crystal; symmetry; case; observed; method; remark; atomic volume [Å³/atom]
manganese fluoride MnF3; C2/c, no. 15; parallel magnetic moments; MnF3 (C2/c): volume 12.55 Å³/atom (diffraction); vdW-DF-cx+U; doubtful: it relaxed to a cell whose proportions differ from the given one's by over 8%; 12.5
C10H6N4O4; Fmmm, no. 69; external pressure of 1.5 GPa; C10H6N4O4 (Fmmm) at ambient pressure: volume 9.86 Å³/atom (293 K, diffraction); PET-MAD-S 1.6+D3(BJ) (machine-learned potential); -; 8.9
kyanite (Al2SiO5); P-1; +1.5% uniaxial strain along [010]; unstrained Al2SiO5 (P-1): volume 9.19 Å³/atom (diffraction); DFT-HSE06; -; 9.3
In3Ga5Se5S3; P3m1, no. 156; +0.75% isotropic strain within the (0001) plane; -; r²SCAN+D3(BJ); -; 25.4
Hf3BN2; Immm; -; -; DFT-r2SCAN; -; 12.3
SrLiSeF; P4/nmm, no. 129; -; -; r²SCAN-L; -; 18.9
barium hafnium bismuth oxide Ba2HfBiO6; P-1, no. 2; -0.8% isotropic strain within the (010) plane; -; DFT-PBEsol; -; 15.2
AuAgIn2 intermetallic; P3m1, no. 156; external pressure of 3 GPa; -; DFT-r2SCAN; -; 20.4
Al2GeSe; I-42d, no. 122; -0.8% isotropic strain within the (001) plane; -; DFT-PBEsol; -; 23.6
MgCd3Se2Te2; Cmm2, no. 35; -; -; DFT-r2SCAN; -; 31.4
ZrRuMnAl intermetallic; F-43m, no. 216; [001] axis strained uniaxially by -0.8%; -; PET-OMat-S (machine-learned potential); -; 15.2
Zr2PdZn; Fm-3m; -; -; DFT-PBEsol; -; 18.1
TiNi4Cd3 intermetallic; I4/mmm, no. 139; -; -; DFT-PBEsol; -; 14.0
vanadium silicide VSi; P213, no. 198; -; -; DFT-r2SCAN; -; 13.1
bismuth oxide Bi2O3; P-421c, no. 114; -; volume 16.88 Å³/atom (diffraction); DFT-r2SCAN; -; 17.3
BaCu2Al intermetallic; R-3m, no. 166; -; -; DFT-PBEsol; -; 22.2
magnesium mercury zinc selenide Mg3HgZn4Se8; P3m1, no. 156; -3% isotropic strain within the (0001) plane; -; DFT-HSE06; -; 24.1
Ti6RuCu intermetallic; I4/mmm, no. 139; -; -; DFT-r2SCAN; -; 15.7
Bi2Sb2S3; R-3m; -; -; r²SCAN+D3(BJ); -; 27.6
CoPt6Sn intermetallic; P4/mmm, no. 123; +1% isotropic strain within the (001) plane; -; N12; -; 15.3
BaSrZrTaO6; P42/mmc, no. 131; -; -; DFT-PBEsol; -; 13.8
Ca3GeO5; P-43m; -; -; DFT-r2SCAN; -; 14.4
In2BN3; P3m1, no. 156; -; -; PET-OMat-S (machine-learned potential); -; 12.7
HfPtCuIn intermetallic; F-43m, no. 216; -; -; SevenNet-0 (machine-learned potential); -; 17.4